DFT results

Compound	Space group	System	lab value	Theory	Remark	Result
rhombohedral Sc2CI2	No. 166	starting from the C2/m structure	-	DFT (LDA)	-	V/N 21.8 Å3/atom
rhombohedral Au4AgCuAl2	No. 166	-	-	DFT (PBEsol)	-	ΔH_f -0.27 eV/atom
rutile nickelous fluoride	-	-	volume = 11.11 Å³/atom (diffraction)	hybrid DFT (HSE06)	not the ground state	V/N 11.3 Å3/atom
rock-salt magnesium monosulfide	-	-	volume = 17.61 Å³/atom (diffraction)	DFT (PBEsol)	-	V/N 17.4 Å3/atom